Calculated properties

[r2SCAN meta-GGA] Ca5SnS6 [C2/m]: cell volume per atom = 23.5 Å³/atom
[r2SCAN meta-GGA] Ni3Ge [P63/mmc]: cell volume per atom = 11.0 Å³/atom
[r2SCAN meta-GGA] V3Sb2S6 [P63/mcm]: cell volume per atom = 20.2 Å³/atom
[r2SCAN+rVV10] NbSeS [P-3m1]: cell volume per atom = 21.0 Å³/atom
[r2SCAN+rVV10] CaYTeSe [R3m]: cell volume per atom = 27.2 Å³/atom
[r2SCAN meta-GGA] MgRhZn2 [P4/mmm]: cell volume per atom = 14.3 Å³/atom
[r2SCAN+U] TlU3O9 [Cmmm]: cell volume per atom = 18.0 Å³/atom
[r2SCAN meta-GGA] V3CoRu2 [Cmmm]: cell volume per atom = 13.0 Å³/atom
[r2SCAN meta-GGA] SrYB12 [P4/mmm]: cell volume per atom = 10.1 Å³/atom
[r2SCAN meta-GGA] Ti3Mn2Ir [P4/mmm]: cell volume per atom = 13.7 Å³/atom
[r2SCAN meta-GGA] Hf2MnGa2 [C2/m]: cell volume per atom = 17.6 Å³/atom
[r2SCAN+rVV10] tin(II) methylphosphonate [P21/c]: cell volume per atom = 12.3 Å³/atom [experiment: volume = 12.76 Å³/atom (293 K, diffraction)]
[r2SCAN meta-GGA] Nb2Ir2GaBi [I-42d]: cell volume per atom = 19.6 Å³/atom
[r2SCAN meta-GGA] LiNd2Si2 [P4/mbm]: cell volume per atom = 23.9 Å³/atom
[r2SCAN+rVV10] K3SiTe3 [C2/m]: cell volume per atom = 36.6 Å³/atom [experiment: volume = 37.13 Å³/atom (diffraction)]
[r2SCAN meta-GGA] Sr3PaPu2N6 [C2/m]: cell volume per atom = 16.8 Å³/atom
[r2SCAN+U] Mn3OF5 [C2/m]: cell volume per atom = 12.2 Å³/atom
[r2SCAN+rVV10] Na3CeZr2Te6 [C2/m]: cell volume per atom = 29.7 Å³/atom
[r2SCAN meta-GGA] Y6UO12 [R-3]: cell volume per atom = 14.1 Å³/atom
[r2SCAN+rVV10] Cs2YGaCl6 [P21/c]: cell volume per atom = 32.5 Å³/atom
[r2SCAN meta-GGA] RbRa2BiO5 [Immm]: cell volume per atom = 20.1 Å³/atom
[r2SCAN meta-GGA] Zn3Ga [Pm-3m]: cell volume per atom = 15.1 Å³/atom
[r2SCAN meta-GGA] LaMn2Al2C [P4/mmm]: cell volume per atom = 16.4 Å³/atom
[r2SCAN+rVV10] Na3Sr2UTe6 [C2/m]: cell volume per atom = 33.5 Å³/atom
[r2SCAN meta-GGA] Pt4AgZn5 [P4/mmm]: cell volume per atom = 14.5 Å³/atom
[r2SCAN meta-GGA] PdBe4Al [F-43m]: cell volume per atom = 9.9 Å³/atom
[r2SCAN meta-GGA] Sr2Rh5Bi4 [Fmmm]: cell volume per atom = 23.8 Å³/atom
[r2SCAN meta-GGA] Mn2PdCuN [P4/mmm]: cell volume per atom = 12.2 Å³/atom
[r2SCAN+U] chromium tantalate [P21/c]: cell volume per atom = 10.9 Å³/atom
[r2SCAN meta-GGA] Rh4Zn2GaGe [P4/mmm]: cell volume per atom = 13.3 Å³/atom
[r2SCAN+U] RaW(PO4)2 [C2/m]: cell volume per atom = 14.7 Å³/atom
[r2SCAN+rVV10] C6H6N4O2 [P-1]: cell volume per atom = 8.9 Å³/atom [experiment: volume = 9.31 Å³/atom (153 K, diffraction)]